* CoNiSe2 [P-3m1], +1% biaxial strain in the (0001) plane: DFT (PBEsol) lattice constant a 3.649 Å, lattice constant c 5.037 Å, density 7.879 g/cm³, mean distance to the nearest neighbour 2.439 Å, shortest distance from Co to its first shell of neighbours 2.422 Å, longest distance from Co to its first shell of neighbours 2.519 Å
* Pb2SnTiO6 [P4mm, No. 99], -2% uniaxial strain along [100]: GLLB-SC calculated band gap 3.78 eV
* ordered AlTe0.5Se0.25S0.25 [P3m1, No. 156], +0.8% biaxial strain in the (0001) plane: PBE+D3(BJ) (remark: doubtful) mean electronic relative permittivity 7.686
* tetragonal SrHfO3, -0.8% biaxial strain in the (001) plane: DFT (PBE) strain normal to the (001) plane 0.419 %
* delafossite CuScO2 [R-3m, No. 166]: DFT (PBE) (remark: without LO-TO splitting) top optical phonon 666 cm⁻¹
* ordered Sc0.5In0.5N [P4/mmm, No. 123], -0.5% uniaxial strain along [110]: DFT (LDA) volume 11.7 Å³ per atom
* KLaTi2O6 [Amm2, No. 38], +2.4% shear strain between [001] and [100]: DFT (PBE) (remark: doubtful) hole mass (harmonic mean over directions) 1.293 m_e
* TaW [Cmmm, No. 65], on the lattice of HfW: DFT (PBE) mean distance to the nearest neighbour 2.864 Å, mean distance from the Ta site to its 8 nearest neighbours 2.880 Å
* ordered MgSn0.5Si0.5O3 [Cc, No. 9], on the lattice of Mg2GeSiO6: HSE06@PBE calculated smallest direct gap 4.259 eV
* 24R-SiC [R3m, No. 160], +2.4% biaxial strain in the (10-10) plane: PET-MAD-S 1.6 (machine-learned potential) volume 10.8 Å³ per atom [lab value: unstrained SiC (24-layer polytype, R3m): volume = 10.37 Å³/atom (diffraction)]
* ordered Ge0.875Si0.125 [Pmm2, No. 25], +3% biaxial strain in the (100) plane, other dimensions held: DFT (PBEsol) (remark: without LO-TO splitting) top optical phonon 360 cm⁻¹
* Mg3Sb [Pm-3m]: PET-OMAD-S (machine-learned potential) energy of formation -0.21 eV per atom
* NiCrAlO4 [Imma]: DFT (r2SCAN) net moment 0.00 μB per atom
* Mg2AsCl [P3m1]: MACE-MPA-0+D3(BJ) (machine-learned potential) bulk modulus 51 GPa
* defect chalcopyrite HgGa2S4 [I-4]: DFT (PBEsol) energy of formation -0.59 eV per atom
* BeZn2S2Se [Imm2, No. 44]: PET-MAD-S 1.6 (machine-learned potential) shear modulus (Hill average) 41.90 GPa, Young's modulus (Hill average) 106.0 GPa, Poisson's ratio (Hill average) 0.264, longitudinal speed of sound in a polycrystal 5.587 km/s, transverse speed of sound in a polycrystal 3.162 km/s, elastic Debye temperature 394.6 K